1. KNdO<sub>2</sub>(11-20) in #166, 7.2 Å thick film: GGA-PBE net magnetic moment μ 0.8 μ_B/atom
2. Fe<sub>3</sub>Ni<sub>2</sub> in #166: GGA-PBE net magnetic moment μ 1.8 μ_B/atom [measured: Fe0.6Ni0.4 (alloy, Fm-3m): saturation moment per atom = 1.673 μB (5 K, SQUID magnetometry)]
3. GdLi in #221: r2SCAN+D4 net magnetic moment μ 4.3 μ_B/atom
4. Mn2ZnAl in P4/mmm, (110) surface, 7.7 Å film: GGA-PBEsol net magnetic moment μ 1.4 μ_B/atom
5. MnCo<sub>3</sub>(110) in #47, 6.1 Å thick film: r²SCAN net magnetic moment μ 2.3 μ_B/atom
6. L10 FeNi in #123: GGA-PBEsol net magnetic moment μ 1.6 μ_B/atom [measured: Fe0.5Ni0.5 (alloy, Fm-3m): saturation moment per atom = 1.69 μB (experimental value quoted from Swartzendruber et al.)]
7. CoFe, (010) film, t<sub>film</sub> ≈ 8 Å, surface ∥ parent {110}_cubic, outermost Fe → Ru: GGA-PBE net magnetic moment μ 1.8 μ_B/atom
8. VSnS<sub>2</sub>Se<sub>2</sub> in #6: PBE+D3(BJ) net magnetic moment μ 0.1 μ_B/atom